We ran r2SCAN+D4 on monoclinic Ga3InSb3As (space group Cm) and found that its calculated E_g is 0.00 eV.
When chalcopyrite InAgTe2 (-0.8% biaxial strain in the (100) plane) is calculated with evGW0@r2SCAN, the calculated E_g is 0.92 eV. Experimentally, unstrained InAgTe2 (I-42d) has a band gap of 1.0 eV.
When orthorhombic Al3InP2As2 (space group Amm2) (+3.6% uniaxial strain along [100]) is calculated with PBE0, the calculated E_g is 2.78 eV.
We ran HSE06+D3 on gamma-GaSe (+2% uniaxial strain along [1-100]) and found that its calculated E_g is 1.68 eV. Measurements on unstrained GaSe (R3m) find a band gap of 2.0 eV.
When B2 RuTi (space group Pm-3m) (+4.5% shear strain between [001] and [110]) is calculated with PBEsol, the calculated E_g is 0.00 eV. In the lab, unstrained RuTi (B2, Pm-3m) shows a band gap of 0 eV (a metal, no gap).
We ran HSE06 on orthorhombic Ge2N2O (space group Cmc21) and found that its calculated E_g is 4.48 eV.
When monoclinic AlBiS3 (space group P21/m) is calculated with PBE0, the calculated E_g is 2.78 eV.
We ran HSE06 on tetragonal Na2KCsTe2 (space group P4mm) (+1.2% biaxial strain in the (110) plane) and found that its calculated E_g is 2.60 eV.
We ran HSE06 on hexagonal WTa4N5 (space group P-6m2) and found that its calculated E_g is 0.00 eV.
When YAlF6 (space group Fm-3m) is calculated with r2SCAN+D3(BJ), the calculated E_g is 8.19 eV.
When Ca2Au3 (space group P-3m1) (on the lattice of Ca2Cu3) is calculated with HSE06, the calculated E_g is 0.00 eV.
When monoclinic NiC2N2SeS (space group Cm) is calculated with PBEsol+SOC, the calculated E_g is 0.18 eV.
When In2GaN2As (space group P3m1) (+1.5% shear strain between [1-100] and [11-20]) is calculated with r2SCAN, the calculated E_g is 0.00 eV.
We ran HISS on TaNb2Si6 (space group C222) and found that its calculated E_g is 0.00 eV.
When tetragonal CuRbCs4O2Te (space group P4/mmm) is calculated with HSE06, the calculated E_g is 1.96 eV.
When Pb2SnGeP4 (space group I-4) (on the lattice of Cd2SnGeP4) is calculated with PBEsol, the calculated E_g is 0.00 eV.